* copper aluminum chloride CuAl2Cl7 in Cc: PBE0 bandgap calculated with the PBE0 hybrid functional 5.61 eV
* manganese iron fluoride Mn3Fe2F12 in P2: PBE0 bandgap calculated with the PBE0 hybrid functional 3.85 eV
* CsLi2Ba2MgF9 in P63/mmc: PBE0 bandgap calculated with the PBE0 hybrid functional 9.61 eV
* HSi2O3Cl in R3: PBE0 bandgap calculated with the PBE0 hybrid functional 8.59 eV
* ordered Rb0.4Na0.6N3 in P-1: PBE0 bandgap calculated with the PBE0 hybrid functional 5.89 eV
* CoS2O7 in C2: PBE0 bandgap calculated with the PBE0 hybrid functional 5.70 eV
* Ca18B7N7F36 in P3: PBE0 bandgap calculated with the PBE0 hybrid functional 6.64 eV
* lutetium aluminum oxide LuAlO3 in Pnma: PBE0 bandgap calculated with the PBE0 hybrid functional 8.50 eV
* nickel cobalt iron oxide NiCoFe4O8 in C2/m: PBE0 bandgap calculated with the PBE0 hybrid functional 3.02 eV
* NaOH·3H2O in Cm: PBE0 bandgap calculated with the PBE0 hybrid functional 6.93 eV
* Ac2MgSiO6 in Cmc21: PBE0 bandgap calculated with the PBE0 hybrid functional 6.19 eV
* ThSbSe2 in P-3m1: PBE0 bandgap calculated with the PBE0 hybrid functional 1.71 eV
* tetragonal RbCrF3 perovskite: PBE0 bandgap calculated with the PBE0 hybrid functional 4.71 eV
* iron fluoride FeF3 in P6322: PBE0 bandgap calculated with the PBE0 hybrid functional 6.06 eV
* LiBO2 in Pna21: PBE0 bandgap calculated with the PBE0 hybrid functional 10.79 eV; vs observed: LiBO2 (P21/c): optical gap 7.56 eV (vacuum-UV transmission cutoff)
* lithium barium sulfide Li2BaS2 in P-3m1: PBE0 bandgap calculated with the PBE0 hybrid functional 4.40 eV